Simulation summary

Experiment gives SiO2 (amorphous) an ionisation energy of 9.4 eV. Calculations on an alpha-quartz SiO₂(0001) slab (film 12.7 angstroms in thickness) with DFT-PBEsol yield an ionization potential (IP) of 8.37 eV. As measured, the (110) surface of GaP (F-43m) has an ionisation energy of 5.95 eV ((110) face). Calculations on a zincblende GaP(110) slab in #216 (film 7.8 angstroms in thickness) with MS2 yield an ionization potential (IP) of 5.65 eV. In the lab, GaSb (F-43m) shows an ionisation energy of 4.71 eV (photothreshold). Calculations on the (11-20) surface of wurtzite GaSb in P63mc (10.8 Å film) with DFT-PBE yield an ionization potential (IP) of 4.55 eV. With PBE+D3(BJ), we obtain for a rocksalt LiCl(001) slab (film 10.1 angstroms in thickness) an ionization potential (IP) of 6.98 eV. With DFT-r2SCAN, we obtain for an orthorhombic BaBr₂(001) slab in #62 (film 4.9 angstroms in thickness) an ionization potential (IP) of 7.72 eV. Calculations on the (10-10) surface of CsCdBr3 in P63/mmc (20.5 Å film) with revPBE yield an ionization potential (IP) of 5.66 eV. With PBE+D3, we obtain for a beta-Ga₂O₃(100) slab (film 11.9 angstroms in thickness) an ionization potential (IP) of 7.02 eV. With DFT-PBEsol, we obtain for the (11-20) surface of wurtzite SnC in P63mc (8.9 Å film, hydrogen-capped) an ionization potential (IP) of 4.63 eV.